Simulation summary

Calculations on MoC in P63/mmc with LDA yield an atomic volume of 10.1 Å^3/atom.
With MACE-MPA-0 (machine-learned potential), we obtain for CaPbP in P-6m2 an E_f of -0.32 eV atom⁻¹.
Calculations on LiBSe2 in P3m1 (on the lattice of LiBS2) with PBE+D3(BJ) yield an electronic density of states near the Fermi level (within about 0.2 eV) of 0.154 states/eV per atom and a mean magnitude of the group velocity on the Fermi surface of 2.952 10⁵ m/s.
Experiment gives unstrained SrTiO3 (I4/mcm) a volume of 11.84 Å³/atom (diffraction). Calculations on tetragonal SrTiO3 in I4/mcm (+1.5% biaxial strain in the (001) plane) with GGA-PBEsol yield an atomic volume of 12.0 Å^3/atom.